## MnFeNi6 (space group P4/mmm), -0.75% biaxial strain in the (001) plane
MEAM (force field) results
mean atomic volume: 11.2 Å³/atom

## Ba3Ti2ZrO9 (space group Cmmm), -1.6% biaxial strain in the (001) plane
PBE results
mean atomic volume: 13.4 Å³/atom

## Fe3Co3Ni4 (space group P4mm)
PBE results
mean atomic volume: 11.1 Å³/atom

## MgZnO2 (space group P3m1), P3m1 order with 17% unlike pairs
rigid-ion Morse (force field) results
mean atomic volume: 11.9 Å³/atom

## Sr2RuNbO6 (space group P4/mmm), +1% uniaxial strain along [110]
PBE results
mean atomic volume: 13.0 Å³/atom

## ScGaN2 (space group P3m1)
PBE results
mean atomic volume: 13.2 Å³/atom

## Ti2Sb (space group I4/mmm)
MACE-MPA-0 (machine-learned potential) results
mean atomic volume: 18.6 Å³/atom

## Sr2MnNiO6 (space group P4/mmm)
SevenNet-l3i5 (machine-learned potential) results
mean atomic volume: 11.7 Å³/atom

## GeSi2O6 (space group C2), +1.6% uniaxial strain along [001]
PBEsol results
mean atomic volume: 13.2 Å³/atom

## InGa2P2As (space group Imm2)
PBE results
mean atomic volume: 23.8 Å³/atom

## CoNiSi2 (space group P4/mmm)
PBEsol results
mean atomic volume: 10.7 Å³/atom

## BaCuSF (space group P4/nmm)
PBEsol results
mean atomic volume: 18.2 Å³/atom

## SnGeF8 (space group C2/m), +1% uniaxial strain along [010]
LDA results
mean atomic volume: 11.6 Å³/atom

## MgMnCo2Ag2 (space group P21/m), -2.25% uniaxial strain along [001]
SevenNet-l3i5 (machine-learned potential) results
mean atomic volume: 14.5 Å³/atom

## FeCoPt (space group C2/m)
PBEsol results
mean atomic volume: 12.6 Å³/atom

## LaC6 (space group Pm-3m)
PET-MAD-S 1.6 (machine-learned potential) results
mean atomic volume: 9.2 Å³/atom

## CdZn3Se2Te2 (space group Pm)
Stillinger-Weber (force field) results
mean atomic volume: 26.8 Å³/atom

## In2PSb (space group R3m), at 4 GPa
MACE-MPA-0 (machine-learned potential) results
mean atomic volume: 29.0 Å³/atom

## NiAs-type NiBi (space group P63/mmc)
AM05 results
mean atomic volume: 19.1 Å³/atom

## NbOCl3 (space group P42/mnm), -1.2% biaxial strain in the (001) plane
r2SCAN+D3(BJ) results
mean atomic volume: 22.1 Å³/atom
experiment: unstrained NbOCl3 (P42/mnm): volume = 23.40 Å³/atom (diffraction)

## jadeite (NaAlSi2O6) (space group C2/c), +1.5% biaxial strain in the (001) plane
PET-OMat-S+D3(BJ) (machine-learned potential) results
mean atomic volume: 10.4 Å³/atom
experiment: unstrained NaAlSi2O6 (C2/c): volume = 10.03 Å³/atom (139 K, diffraction)

## KGe3P3 (space group Pmc21), +1.2% biaxial strain in the (001) plane
LDA results
mean atomic volume: 24.3 Å³/atom

## AgCuAl (space group P3m1), -1.2% uniaxial strain along [0001]
PBEsol results
mean atomic volume: 14.5 Å³/atom

## GeSi3O8 (space group C2)
rigid-ion Morse (force field) results
mean atomic volume: 14.5 Å³/atom